DFT results

1. MnBr2 (space group P-3m1): RPBE lattice constant a 3.958 Å, lattice constant c 7.859 Å [measured: a = 3.868 Å (CdI2 type)]
2. geikielite (MgTiO3) (space group R-3): MS2 (remark: without LO-TO splitting) highest zone-center phonon frequency 709 cm⁻¹ [measured: highest zone-centre phonon = 714 cm⁻¹ (powder, 293 K, Raman spectroscopy)]
3. Tl2TeBr6 (space group P4/mnc): hybrid DFT (HSE06) formation energy -0.7 eV per atom
4. Cs4Ge(P2Se6)2 (space group Pca2_1), at the r2SCAN+rVV10 geometry: HSE06 with spin-orbit coupling calculated least direct gap 2.09 eV
5. LiCrGe2O6 pyroxene: DFT (PBEsol) elastic constant C33 163 GPa, elastic constant C44 55.7 GPa, elastic constant C66 61.6 GPa
6. BaMnF4 (space group Cmc21): HSE06+D3 calculated band gap 5.2 eV
7. calcite-type ZnCO3: optB88-vdW isotropic shear modulus 53.7 GPa, isotropic Young's modulus 141 GPa, isotropic Poisson's ratio 0.313, elastic constant C11 246 GPa, elastic constant C12 109 GPa, elastic constant C13 77.4 GPa
8. PbBi2S4 (space group Pnma): BLYP (remark: it relaxed far from the starting structure) elastic constant C33 56.0 GPa, elastic constant C44 16.7 GPa, elastic constant C66 1.4 GPa
9. NaAsS2 (space group P2_1/c): DFT (r2SCAN) cohesive energy 3.17 eV per atom
10. Ga4SnSe7 (space group Pc), on the r2SCAN+rVV10 structure: DD-RSH-CAM with spin-orbit coupling calculated least direct gap 3.05 eV [measured: band gap = 2.55 eV]
11. Sc3CrO6 (space group R-3): r2SCAN+D3 (remark: without LO-TO splitting) highest zone-center phonon frequency 705 cm⁻¹
12. GdB6 (space group Pm-3m): revPBE bulk modulus 163 GPa [measured: bulk modulus = 190 GPa (single crystal, 298 K, X-ray compression)]
13. P2Se5 (space group P2_1/c): hybrid DFT (HSE06) calculated least direct gap 2.47 eV
14. CoB (space group Pnma), at the r2SCAN geometry: RPA cohesive energy 5.18 eV per atom
15. famatinite-type Cu3SbSe4: DFT (r2SCAN) lattice constant a 5.667 Å, lattice constant c 11.295 Å [measured: a = 5.654, c = 11.256 Å (tetragonal)]
16. chalcopyrite MnGeAs2: DFT (r2SCAN) volume 23 Å³ per atom
17. β-NaFeO2-type LiInS2, at the r2SCAN geometry: an optimally tuned hybrid with spin-orbit coupling calculated band gap 4.0 eV [measured: band gap = 3.6 eV]
18. sulvanite Cu3VS4 (space group P-43m): r2SCAN+D4 lattice constant a 5.342 Å [measured: a = 5.37 Å]
19. Nb2SnC MAX phase (space group P63/mmc): r2SCAN0 isotropic shear modulus 103 GPa, isotropic Young's modulus 261 GPa, isotropic Poisson's ratio 0.271, elastic constant C11 301 GPa, elastic constant C12 116 GPa, elastic constant C13 144 GPa [measured: Young's modulus = 216 GPa]
20. antifluorite Na2Se (space group Fm-3m), at the r2SCAN+rVV10 geometry: evGW0 calculated band gap 4.5 eV
21. LaRu4Sb12 (space group Im-3): DFT (r2SCAN) lattice constant a 9.341 Å [measured: a = 9.274 Å (filled skutterudite, Sb flux grown)]
22. Mn2ZnAs2 (space group P-3m1), at the r2SCAN geometry: r2SCANh calculated least direct gap 1.27 eV
23. V5Ge3 (space group I4/mcm): r2SCAN+rVV10 spin moment of V 0.96 μB
24. 3C-SiC: revTPSS isotropic shear modulus 187 GPa, isotropic Young's modulus 438 GPa, isotropic Poisson's ratio 0.171, elastic constant C11 388 GPa, elastic constant C12 139 GPa, elastic constant C13 139 GPa [measured: shear modulus = 168 GPa (β, ZnS type), Young's modulus = 480 GPa (β (3C), single crystal, whiskers, along whisker axis), Poisson's ratio = 0.181 (cubic, 293 K, polycrystal average from single-crystal data), C11 = 390 GPa (cubic), C12 = 142 GPa (β, single crystal, 298 K)]
25. tetradymite-type Sb2Te2Se: OFR2 longitudinal speed of sound 2.92 km/s, transverse speed of sound 1.71 km/s, Debye temperature 172 K
26. SrMgF4 (space group P2_1): RPBE volume 15 Å³ per atom [measured: volume = 13.31 Å³/atom (298 K, diffraction)]
27. EuSe2 (space group I4/mcm): vdW-DF3-opt2 spin moment of Eu 6.68 μB
28. SmRh2 (space group Fd-3m): optB86b-vdW lattice constant a 7.547 Å [measured: a = 7.539 Å (MgCu2 type)]
29. zircon-type YVO4: DFT (r2SCAN) volume 13 Å³ per atom [measured: volume = 13.28 Å³/atom (diffraction)]
30. B1 TaC: vdW-DF-cx elastic constant C33 776 GPa, elastic constant C44 179 GPa, elastic constant C66 179 GPa [measured: C44 = 153 GPa (B1, single crystal, ultrasonics)]
31. rock-salt BaS: vdW-DF-cx formation energy -2.2 eV per atom [measured: formation enthalpy = -440 kJ/mol (NaCl type (B1), 298 K)]
32. Na2Mg(CO3)2 (space group R-3): DFT (PBE) volume 11 Å³ per atom [measured: volume = 10.52 Å³/atom (diffraction)]